GGA-PBEsol predicts that LiCl [P63mc] has a lattice parameter along the a axis of 3.882 Å, a lattice parameter c of 6.167 Å, a density ρ of 1.749 g/cm^3, an average nearest-neighbor distance of 2.355 Å, a shortest Li–neighbor distance in the first coordination shell of 2.355 Å and a maximum distance from Li to its first-shell neighbors of 2.361 Å. Experimentally, LiCl (P63mc) has a = 3.852, c = 6.118 Å (film, 223 K, powder X-ray diffraction). Experimentally, LiCl (rock salt, Fm-3m) has a density of 2.074 g/cm³ (300 K, X-ray density).